rhombohedral BaTiO3 ((0001) in-plane biaxial strain of +2.4%, no out-of-plane cell relaxation) was studied in DFT (PBE), where its calculated lowest direct bandgap equals 3.195 eV. Experiment gives unstrained BaTiO3 (tetragonal, P4mm) a smallest direct gap of 3.13 eV (single crystal, 298 K, from k^2 extrapolation, optical absorption edge). Within HSE06+D3(BJ)-ATM, orthorhombic tridymite (SiO2) in C2221 is found to have a calculated lowest direct bandgap of 7.380 eV. When SiO2 (P42/mnm) is measured, the optical gap is 8.75 eV (single crystal, 290 K, optical absorption threshold). Within HSE06 hybrid DFT, MgCl2 in #58 is found to have a calculated lowest direct bandgap of 5.942 eV. Measurements on MgCl2 (R-3m) find a band gap of 9.2 eV. Within HSE06@PBE, NaO in #189 is found to have a calculated lowest direct bandgap of 4.407 eV. Within DFT (PBEsol), PbCaZr2O6 in #123 is found to have a calculated lowest direct bandgap of 2.797 eV. TiSi2O6 in #21 (under an applied pressure of 2 GPa) was studied in HSE06 hybrid DFT, where its calculated lowest direct bandgap equals 6.222 eV. CuAgI2 in #115 was studied in DFT (PBE), where its calculated lowest direct bandgap equals 1.108 eV. A 2D form of ZrSSe (isotropic in-plane strain of -0.8%) was studied in HSE06@PBE, where its calculated lowest direct bandgap equals 2.284 eV. Within GFN1-xTB (tight binding), W3MoS4Se4 in #6 (uniaxially strained by -0.75% along [010]) is found to have a calculated lowest direct bandgap of 1.510 eV. Within HSE06@PBE, PbSrZrSnO6 in #123 is found to have a calculated lowest direct bandgap of 4.021 eV. Within DFT (PBE), In2ScGa2AlN6 in #8 (uniaxially strained by +0.5% along [001]) is found to have a calculated lowest direct bandgap of 1.447 eV. ZrGeO4 in #14 was studied in HSE06 hybrid DFT, where its calculated lowest direct bandgap equals 4.313 eV.